DFT results

| compound | symmetry | case | method | remark | result | lab value |
|---|---|---|---|---|---|---|
| VCo2Ga | Pm-3m | - | PBEsol | - | ρ$_{calc}$ 8.564 g/cm³; mean nearest-neighbour distance 2.442 Å; unit-cell parameter a 5.698 Å | - |
| AuPdSn$_{6}$ | R-3 | - | PBEsol | - | ρ$_{calc}$ 8.687 g/cm³; mean nearest-neighbour distance 2.679 Å; unit-cell parameter a 6.569 Å; length of lattice vector c 15.58 Å; mean Au-site bond distance (CN = 6) 2.779 Å | - |
| CuNi$_{2}$Sn$_{3}$ | R-3c | - | r2SCAN | - | ρ$_{calc}$ 8.522 g/cm³; mean nearest-neighbour distance 2.544 Å; unit-cell parameter a 6.928 Å; length of lattice vector c 15.11 Å; mean Ni-site bond distance (CN = 8) 2.597 Å | - |
| C$_{4}$H$_{6}$Se$_{4}$ | P2$_{1}$/c | - | r2SCAN+D3(BJ) | - | ρ$_{calc}$ 3.408 g/cm³; mean nearest-neighbour distance 1.354 Å; unit-cell parameter a 3.406 Å; lattice parameter b 12.62 Å; length of lattice vector c 8.477 Å; lattice angle β of the conventional cell 98.17 ° | - |
| ordered TlAgSe$_{0.5}$S$_{0.5}$ | Pmma | - | r2SCAN | - | ρ$_{calc}$ 8.168 g/cm³; mean nearest-neighbour distance 2.876 Å | - |
| Cu$_{5}$NiPd$_{3}$ | Imm2 | - | PBEsol | - | ρ$_{calc}$ 10.36 g/cm³; mean nearest-neighbour distance 2.553 Å; unit-cell parameter a 3.532 Å; lattice parameter b 8.009 Å; length of lattice vector c 7.887 Å; mean Ni-site bond distance (CN = 12) 2.588 Å | - |
| Ge7S6Te | R-3m | - | r2SCAN | - | ρ$_{calc}$ 4.788 g/cm³; mean nearest-neighbour distance 2.725 Å; unit-cell parameter a 3.877 Å; length of lattice vector c 66.21 Å; mean Ge-site bond distance (CN = 6) 2.739 Å | - |
| CsTaCl6 | F-43m | - | HSE06 | - | ρ$_{calc}$ 2.923 g/cm³; mean nearest-neighbour distance 2.532 Å; mean Ta-site bond distance (CN = 6) 2.356 Å | - |
| Mn2Fe5Pd3 | P2/m | - | PBEsol | doubtful | ρ$_{calc}$ 9.659 g/cm³; mean nearest-neighbour distance 2.505 Å; unit-cell parameter a 4.485 Å; lattice parameter b 2.585 Å; length of lattice vector c 10.61 Å; lattice angle β of the conventional cell 98.25 ° | - |
| Ca$_{2}$HfS$_{4}$ | Pbam | - | r2SCAN | - | ρ$_{calc}$ 4.056 g/cm³; mean nearest-neighbour distance 2.613 Å; unit-cell parameter a 6.997 Å; lattice parameter b 11.72 Å; length of lattice vector c 3.864 Å; mean Ca-site bond distance (CN = 7) 2.916 Å | - |
| Ni2Cu3Pt3Al2 | Pm | - | r2SCAN | - | ρ$_{calc}$ 11.91 g/cm³; mean nearest-neighbour distance 2.545 Å; unit-cell parameter a 4.593 Å; lattice parameter b 2.767 Å; length of lattice vector c 10.47 Å; lattice angle β of the conventional cell 96.98 ° | - |
| O$_{6}$Pb$_{2}$WZn | Fm-3m | - | PBEsol | - | ρ$_{calc}$ 9.933 g/cm³; mean nearest-neighbour distance 2.117 Å; unit-cell parameter a 7.979 Å; mean Pb-site bond distance (CN = 12) 2.822 Å | - |
| Al$_{4}$Co$_{5}$Nb$_{2}$Ni | I4/mmm | - | r2SCAN | - | ρ$_{calc}$ 7.348 g/cm³; mean nearest-neighbour distance 2.468 Å; unit-cell parameter a 3.933 Å; length of lattice vector c 18.91 Å; mean Nb-site bond distance (CN = 12) 2.718 Å | - |
| Mn2FeAs | F-43m | +2% biaxial strain in the (110) plane | PBEsol | doubtful | ρ$_{calc}$ 8.729 g/cm³; mean nearest-neighbour distance 2.424 Å; minimum first-shell distance around Fe 2.418 Å; d$_{max}$ from Fe to its first coordination shell 2.500 Å; out-of-plane strain ε$_{⊥}$ for the (110) orientation -1.724 % | - |
| Ba$_{6}$N$_{6}$OTc$_{2}$ | R-3 | - | PBEsol | - | ρ$_{calc}$ 5.875 g/cm³; mean nearest-neighbour distance 2.210 Å; unit-cell parameter a 8.033 Å; length of lattice vector c 16.99 Å | - |
| AuBi$_{2}$LiSe$_{4}$ | P2/m | - | r2SCAN | - | ρ$_{calc}$ 7.904 g/cm³; mean nearest-neighbour distance 2.793 Å; unit-cell parameter a 7.202 Å; lattice parameter b 4.079 Å; length of lattice vector c 7.317 Å; lattice angle β of the conventional cell 113.6 ° | - |
| GaAl5B2N8 | P3m1 | - | HSE06 | - | ρ$_{calc}$ 3.733 g/cm³; mean nearest-neighbour distance 1.762 Å; unit-cell parameter a 2.992 Å; length of lattice vector c 19.41 Å; mean Ga-site bond distance (CN = 4) 1.892 Å | - |
| Na2 Si1 Sr1 Te4 | I222, orthorhombic | - | r2SCAN | - | ρ$_{calc}$ 4.093 g/cm³; mean nearest-neighbour distance 2.765 Å; unit-cell parameter a 8.134 Å; lattice parameter b 8.137 Å; length of lattice vector c 8.240 Å; mean Na-site bond distance (CN = 5) 3.264 Å | - |
| AgF$_{2}$LiSn$_{2}$Te$_{2}$ | P-4m2 | - | PBEsol | - | ρ$_{calc}$ 6.447 g/cm³; mean nearest-neighbour distance 2.662 Å; unit-cell parameter a 4.178 Å; length of lattice vector c 9.523 Å; mean Sn-site bond distance (CN = 4) 2.518 Å | - |
| C$_{6}$Ti$_{2}$V$_{3}$W | C2/m | - | r2SCAN | - | ρ$_{calc}$ 7.309 g/cm³; mean nearest-neighbour distance 2.093 Å; unit-cell parameter a 5.200 Å; lattice parameter b 9.006 Å; length of lattice vector c 5.191 Å; lattice angle β of the conventional cell 109.5 ° | - |
| ordered Hf$_{0.5}$Ti$_{0.5}$Se$_{2}$ | C2/c | - | r2SCAN+D3(BJ) | - | ρ$_{calc}$ 6.375 g/cm³; mean nearest-neighbour distance 2.562 Å; unit-cell parameter a 12.65 Å; lattice parameter b 7.299 Å; length of lattice vector c 13.77 Å; lattice angle β of the conventional cell 117.3 ° | - |
| ZrFe2Sn | Fm-3m | - | r2SCAN | doubtful: a missing or small moment may come from starting with too little spin, or none | ρ$_{calc}$ 8.964 g/cm³; mean nearest-neighbour distance 2.685 Å; unit-cell parameter a 6.200 Å; mean Fe-site bond distance (CN = 8) 2.685 Å | - |
| La2Ir4GeSn3 | P-4m2 | - | r2SCAN | - | ρ$_{calc}$ 11.53 g/cm³; mean nearest-neighbour distance 2.766 Å; unit-cell parameter a 4.458 Å; length of lattice vector c 10.70 Å; mean first-shell distance at the Sn site 2.623 Å | - |
| Hg3Cd2Se5 | R-3m | - | r2SCAN | - | ρ$_{calc}$ 8.609 g/cm³; mean nearest-neighbour distance 2.855 Å; unit-cell parameter a 4.051 Å; length of lattice vector c 49.72 Å; mean Se-site bond distance (CN = 6) 2.867 Å | - |
| FeSe | P63/mmc | - | PBEsol | not the ground state | ρ$_{calc}$ 7.582 g/cm³; mean nearest-neighbour distance 2.499 Å; unit-cell parameter a 3.158 Å; length of lattice vector c 6.836 Å; mean Fe-site bond distance (CN = 6) 2.499 Å | density 6.7 g/cm³ (hexagonal, 298 K), a = 3.61, c = 5.87 Å (NiAs type) |
| Ni$_{3}$Pb$_{4}$ | C2/m | - | r2SCAN | - | ρ$_{calc}$ 11.91 g/cm³; mean nearest-neighbour distance 2.656 Å; unit-cell parameter a 12.73 Å; lattice parameter b 4.169 Å; length of lattice vector c 5.460 Å; lattice angle β of the conventional cell 104.8 ° | - |
| CuFe$_{3}$ | Fm-3m | - | PBEsol | - | ρ$_{calc}$ 8.513 g/cm³; mean nearest-neighbour distance 2.446 Å; unit-cell parameter a 5.649 Å; mean Fe-site bond distance (CN = 12) 2.572 Å | - |
| ordered Zr$_{0.25}$Ti$_{0.75}$S$_{2}$ | R-3m | - | r2SCAN+D3(BJ) | - | ρ$_{calc}$ 3.296 g/cm³; mean nearest-neighbour distance 2.438 Å; unit-cell parameter a 6.957 Å; length of lattice vector c 17.72 Å; mean S-site bond distance (CN = 3) 2.455 Å | - |
| Au$_{2}$InMg | Fm-3m | - | r2SCAN | - | ρ$_{calc}$ 11.87 g/cm³; mean nearest-neighbour distance 2.893 Å; unit-cell parameter a 6.681 Å; mean In-site bond distance (CN = 8) 2.893 Å | - |
| AlSr$_{6}$Zn | Pmmm | - | r2SCAN | - | ρ$_{calc}$ 3.008 g/cm³; mean nearest-neighbour distance 3.561 Å | - |
| Sr2Ti2Bi2OF2 | I4/mmm | - | r2SCAN | - | ρ$_{calc}$ 6.740 g/cm³; mean nearest-neighbour distance 2.447 Å; unit-cell parameter a 4.116 Å; length of lattice vector c 21.61 Å; mean Bi-site bond distance (CN = 4) 2.947 Å | a = 4.118 Å |
| Cd$_{4}$CuO$_{5}$ | I4/m | - | r2SCAN | - | ρ$_{calc}$ 7.894 g/cm³; mean nearest-neighbour distance 2.168 Å; unit-cell parameter a 7.221 Å; length of lattice vector c 4.787 Å; mean Cu-site bond distance (CN = 5) 2.149 Å | - |